DFT results

At the PBE level, the CrBe3(111) surface in No. 221 (non-spin-polarized) shows a workfunction of 4.78 eV.

At the r2SCAN level, NaLiBa2H6 in No. 225 shows a net spin moment of 0.00 μB/atom.

At the r²SCAN+rVV10 level, CsNdTe4 in No. 125 shows a formation energy from the elements of -1.17 eV atom⁻¹.

At the r2SCAN level, BaPaF7 in No. 11 shows a volume per atom of 15.7 Å³/atom.

At the r²SCAN+rVV10 level, the Mo5GeB2(001) surface in No. 140 shows a surface energy γ of 2.76 J m⁻².

At the r2SCAN level, SrCa2Pd in No. 63 shows a theoretical density of 3.35 g/cm³, a formation energy ΔEcp relative to the most competing phases of 21 meV/atom, a cohesive energy of 2.91 eV atom⁻¹ and a D(EF) of 0.50 per eV per atom.

According to BEEF-vdW, SrN2 in No. 139 has a net spin moment of 0.00 μB/atom.

According to PET-MAD, on a structure that it relaxed and DFT didn't, the Ba4Pd11Cd2H2(001) surface in No. 12 has a ΔE_ads of CO (ML potential for both geometry optimisation and energy) of -2.17 eV.

At the r2SCAN level, AlHF2 in P-1 shows a formation energy from the elements of -2.57 eV atom⁻¹.

According to rev-vdW-DF2, PbIO2Cl in No. 107 has a theoretical density of 6.56 g/cm³ and a D(EF) of 0.024 per eV per atom.

At the r2SCAN level, MnGa4 in No. 229 shows a volume per atom of 17.3 Å³/atom.

At the r2SCAN level, YPt in No. 63 shows a volume per atom of 22.1 Å³/atom.

According to r2SCAN, KCl3 in No. 61 has a high-frequency dielectric constant ε∞ (r2SCAN) of 3.01.

According to PET-MAD, on a structure that it relaxed and DFT didn't, the ThRu3B2(10-11) surface in No. 191 has a nitrogen adatom adsorption energy Ead predicted by an ML potential on its own relaxed structure of -2.05 eV.

At the r²SCAN+rVV10 level, beta-SnSe shows a volume per atom of 26.4 Å³/atom. Experiment gives SnSe (Fm-3m) a volume of 27.27 Å³/atom (diffraction).

At the PBEsol level, LiRh2Ge in No. 225 shows a volume per atom of 12.4 Å³/atom.

At the HSE06 level, K3TiF7 in No. 166 shows a calculated minimum direct band gap of 4.94 eV.

According to RPBE, strained Rh/Ru(0001) (−0.5%) at T = 245 °C has a d-band center εd of -1.88 eV, a lowest energy of exchange with the subsurface layer of 0.41 eV and an adsorption energy per adsorbed CO of -1.51 eV.

At the r2SCAN level, IrPS in No. 29 shows a volume per atom of 15.2 Å³/atom.

At the r²SCAN+rVV10 level, ZrMoRu2 in No. 139 shows a theoretical density of 10.21 g/cm³, a formation energy ΔEcp relative to the most competing phases of 272 meV/atom, a cohesive energy of 6.44 eV atom⁻¹ and a D(EF) of 1.22 per eV per atom.

At the HSE (32% exact exchange) defect energies with charge neutrality level, 10^19.1 cm⁻³ Si in AlGaN with 81% Al, grown at 1050 °C and Δμ(N) = −0.1 eV (remark: the most electrons that any dose of the donor gives) shows a doping limit in cm⁻³ (log10) of 15.79.

At the HSE (33% exact exchange) defect energies in mass action level, SnS with Tl impurities at 10^18.5 cm⁻³, grown at 300 °C under conditions corresponding to 1 on a scale from anion-poor (0) to anion-rich (1) (remark: in holes, at the solubility limit) shows a doping limit in cm⁻³ (log10) of 18.93.

At the r2SCAN level, germanium in the (001) face of silicon with the hydrogen chemical potential set to Δμ = −0.38 eV shows a surface formation energy of 0.711 J m⁻², a clearing potential Δμ_clear of -1.06 eV and a distance in Δμ to the closest phase boundary of 0.22 eV.

According to r2SCAN, the BaSrPtBi(111) surface in No. 216 has a surface energy γ of 0.12 J m⁻².